Simulation summary

With r²SCAN+D3(BJ)-ATM, we obtain for Sc at the Ti position (Sc_Ti) in Al2TiV in P4/mmm (1/9 substitution) a N(E) within ~0.4 eV of EF of 0.693 states/eV per atom. With HSE06, we obtain for a neutral Rh self-interstitial (Rh_i) in Ca2Ge4Pd3Rh in P-4m2 (40-atom host supercell) a N(E) within ~0.4 eV of EF of 0.352 states/eV per atom. With vdW-DF, we obtain for Al4Co2PtRu in C2/m a N(E) within ~0.4 eV of EF of 0.354 states/eV per atom. With r2SCAN, we obtain for P at the S position (P_S) (site 4 of 5) in Hg2S5Se3Zn6 in P3m1 (1/15 substitution) a lattice parameter a of 3.932 angstrom, a cell parameter along the c axis of 26.52 angstrom, an average distance from the dopant site to its 4 nearest neighbors of 2.314 angstrom and a lattice volume change on a per-atom basis of -0.072 %. With r2SCAN, we obtain for F6Rb2Tc in P-3m1 (remark: doubtful: the average over energy may be far from the value at the Fermi level itself, and can even change the other way) a N(E) within ~0.4 eV of EF of 0.929 states/eV per atom. With LDA, we obtain for the (001) surface of La8Al2Ge in C2/m (20.1 Å film) an electron work function of 2.98 eV. With PBEsol+U, we obtain for Fe at the Al position (Fe_Al) in chalcopyrite AlCuS2 (1/8 substitution) a calculated largest energy gap near the Fermi level of 0.918 eV and a calculated gap between the highest occupied and lowest unoccupied levels of 0.875 eV. Experiment gives undoped AlCuS2 (I-42d) a band gap of 3.5 eV (optical absorption and thermoreflectance). With rMS-RPBEl, we obtain for the (110) surface plane of Ag2BaSe2SiTe2 in Fmm2 (film thickness 10.9 Å) an E_vac − E_VBM of 4.91 eV.